DFT results

We ran r2SCAN on SnIn₂ZnBa (I4mm) and found that its plasma energy ħω_p is 3.36 eV, its Fermi-surface rms average of vF is 7.54 ×10⁵ m/s, its ρλ is 34.8 ×10⁻¹⁶ Ω m², its minimum plasma frequency is 2.42 eV, its max. plasma freq. is 3.74 eV and its ρλ product along the best axis is 29.0 ×10⁻¹⁶ Ω m².
When MgAu5Ga (P4/mmm) is calculated with r2SCAN, the plasma energy ħω_p is 7.81 eV, the Fermi-surface rms average of vF is 11.5 ×10⁵ m/s, the ρλ is 9.53 ×10⁻¹⁶ Ω m², the minimum plasma frequency is 7.22 eV, the max. plasma freq. is 8.10 eV and the ρλ product along the best axis is 8.86 ×10⁻¹⁶ Ω m².
We ran r2SCAN on Zr5In3Se (P63/mcm) and found that its plasma energy ħω_p is 2.07 eV, its Fermi-surface rms average of vF is 2.40 ×10⁵ m/s, its ρλ is 29.6 ×10⁻¹⁶ Ω m², its minimum plasma frequency is 1.90 eV, its max. plasma freq. is 2.38 eV and its ρλ product along the best axis is 23.3 ×10⁻¹⁶ Ω m².
We ran r2SCAN on perovskite IrCaO₃ and found that its plasma energy ħω_p is 1.93 eV, its Fermi-surface rms average of vF is 2.24 ×10⁵ m/s, its ρλ is 32.5 ×10⁻¹⁶ Ω m², its minimum plasma frequency is 1.67 eV, its max. plasma freq. is 2.13 eV and its ρλ product along the best axis is 26.9 ×10⁻¹⁶ Ω m².
When Mg₄Ag₃F₁₂ (Im-3) is calculated with r2SCAN, the plasma energy ħω_p is 0.20 eV, the Fermi-surface rms average of vF is 0.12 ×10⁵ m/s, the ρλ is 167 ×10⁻¹⁶ Ω m² and the current spin polarization is -100 %.
When Co₄Zr₂HfAs₄ (Pm) is calculated with r2SCAN, the plasma energy ħω_p is 1.05 eV, the Fermi-surface rms average of vF is 1.35 ×10⁵ m/s, the ρλ is 69.0 ×10⁻¹⁶ Ω m², the minimum plasma frequency is 0.53 eV, the max. plasma freq. is 1.40 eV and the ρλ product along the best axis is 45.1 ×10⁻¹⁶ Ω m².
We ran r²SCAN+rVV10 on Am4O3Br4 (Pmm2) and found that its plasma energy ħω_p is 0.73 eV, its Fermi-surface rms average of vF is 0.86 ×10⁵ m/s, its ρλ is 86.8 ×10⁻¹⁶ Ω m², its minimum plasma frequency is 0.13 eV, its max. plasma freq. is 1.00 eV and its ρλ product along the best axis is 50.6 ×10⁻¹⁶ Ω m².
We ran r2SCAN on Au₂PtNiBa₆ (R3) and found that its plasma energy ħω_p is 1.63 eV, its Fermi-surface rms average of vF is 3.05 ×10⁵ m/s, its ρλ is 60.8 ×10⁻¹⁶ Ω m², its minimum plasma frequency is 1.57 eV, its max. plasma freq. is 1.73 eV and its ρλ product along the best axis is 55.9 ×10⁻¹⁶ Ω m².
When ordered Mg₀.₇₅Zn₀.₂₅ (Cmcm) is calculated with r2SCAN, the plasma energy ħω_p is 5.99 eV, the Fermi-surface rms average of vF is 8.91 ×10⁵ m/s, the ρλ is 13.2 ×10⁻¹⁶ Ω m², the minimum plasma frequency is 5.88 eV, the max. plasma freq. is 6.16 eV and the ρλ product along the best axis is 12.6 ×10⁻¹⁶ Ω m².
When Y2Au4In3 (P-3m1) is calculated with r2SCAN, the plasma energy ħω_p is 4.67 eV, the Fermi-surface rms average of vF is 6.96 ×10⁵ m/s, the ρλ is 17.0 ×10⁻¹⁶ Ω m², the minimum plasma frequency is 4.61 eV, the max. plasma freq. is 4.77 eV and the ρλ product along the best axis is 16.0 ×10⁻¹⁶ Ω m².
When FeSn (Pmma) is calculated with r2SCAN, the plasma energy ħω_p is 5.07 eV, the Fermi-surface rms average of vF is 6.11 ×10⁵ m/s, the ρλ is 13.4 ×10⁻¹⁶ Ω m², the minimum plasma frequency is 4.25 eV, the max. plasma freq. is 5.51 eV and the ρλ product along the best axis is 11.9 ×10⁻¹⁶ Ω m². In experiments on FeSn (P6/mmm), the plasma energy is 2.38 eV (along c, by optical reflectivity, on a single crystal).
When W₂Ba₂N₅ (C2/m) is calculated with r2SCAN, the plasma energy ħω_p is 1.65 eV, the Fermi-surface rms average of vF is 3.93 ×10⁵ m/s, the ρλ is 71.5 ×10⁻¹⁶ Ω m², the minimum plasma frequency is 0.20 eV, the max. plasma freq. is 2.77 eV and the ρλ product along the best axis is 25.5 ×10⁻¹⁶ Ω m².